Simulation summary

[DFT-PBEsol] wurtzite AlN with Zn on 12.5% of the cation sites and Ti on 12.5% of the cation sites, stress-free, one quasi-random Al36Zn6Ti6N48 cell (remark: the same calculation in r2SCAN+rVV10 missed its lab check): kt² = 9.6 %
[DFT-r2SCAN] CuPtAsS2 (Cmc21), axes a < c < b: cell parameter a = 3.767 Å, b lattice parameter = 15.825 Å, lattice parameter c = 5.871 Å; vs measured: a = 3.756, b = 15.876, c = 5.852 Å (diffraction, on the paper's own axes)
[r²SCAN+rVV10] α-cristobalite SiO2(101) with single silanols (one OH per surface Si) at 4.9 per nm², reaction O-SiH3* + N2O → O-SiH2(OH)* + N2 (oxidant's insertion; following O-H* + SiH3(NiPr2) → O-SiH3* + HNiPr2; the grafted Si is bonded to one O of the surface), A = 1.63 nm² per surface cell: Si-O internuclear distance across the new bond in the optimized product structure = 1.67 Å, H-O internuclear distance across the new bond in the optimized product structure = 0.96 Å
[PBE0-D3(BJ)//ωB97X-D3(BJ)] the gas-phase dissociation IrCp2 → IrCp + Cp (remark: not checked against measurements): bond strength (BDE, 0 K) = 4.56 eV
[ωB97M-V without VV10//ωB97X-D3(BJ)] gaseous MoF4Cl2, name: dichlorotetrafluoromolybdenum: electric dipole moment = 0.00 D
[RPBE-D3//r²SCAN+rVV10] BuNH2 adsorbed on Si(100)-(2×1), with one OH and one H on each dimer, and every OH on the same side of the row, coverage 0.85 per nm², intact (remark: not checked against measurements): adsorption energy (negative if bound) = -0.89 eV
[harmonic transition-state theory on RPBE//rev-vdW-DF2] dissociation of adsorbed AlHI into adsorbed AlI and H on the Al/Rh-terminated RhAl(110) surface (remark: a bond is so stretched that an adsorbate may be little more than its pieces): log10 k_fwd (s⁻¹) at 200 °C = 13.0, log10 k_fwd (s⁻¹) at 300 °C = 13.0, log10 k_fwd (s⁻¹) at 400 °C = 13.0
[r²SCAN-D4//ωB97X-D3(BJ)] the gas-phase ion-pair formation e⁻ + Ru(CO)2 → Ru(CO)⁻ + CO⁺ + e⁻ (remark: not checked against measurements): thermochemical threshold Eth(0 K) = 14.70 eV
[r²SCAN+rVV10] 5-layer stack of BN in Ab Ca Bc Cb Ba stacking, stacking listed bottom to top, anions in uppercase (remark: not checked against measurements): per-interface interlayer cohesive energy = 21.49 meV/Å², potential step ΔV (upper minus lower vacuum) = -124.2 mV, perpendicular 2D polarization P⊥ (positive from bottom to top) = -1.100 pC/m
[r²SCAN+rVV10] SiMe3(NHSiMe3) adsorbed on bare InP(110), intact molecule, surface coverage 0.68 nm^-2 (remark: this method missed its lab check): adsorption energy (negative if bound) = -1.03 eV
[LAK on r²SCAN geometries] amorphous InGaZnO4 of low density (5.53 g/cm³), O atom (bonded to 1 In and 2 Ga; 3.68 Å from the defect) at interstitial H (charge -1; as H on metal; nearest metals Zn at 1.7 Å, In at 1.9 Å, Zn at 2.9 Å, In at 2.9 Å and In at 3.4 Å) (remark: such values missed their lab check; a learned potential made the glass; usually not the lowest form at this charge): ¹⁷O C_Q = 5.29 MHz
[harmonic transition-state theory on r²SCAN+rVV10//rev-vdW-DF2] SiCl2CH3* dissociation to CH3* and SiCl2* on the Si termination of ZrSi2(021) (c < a < b setting) (remark: the same calculation in rev-vdW-DF2 missed its lab check on barriers): log10 k_fwd (s⁻¹) at 200 °C = -5.3, log10 k_fwd (s⁻¹) at 300 °C = -2.2, log10 k_fwd (s⁻¹) at 400 °C = -0.1, log10 kb (s⁻¹ per site, unit coverages) at 300 °C = -5.2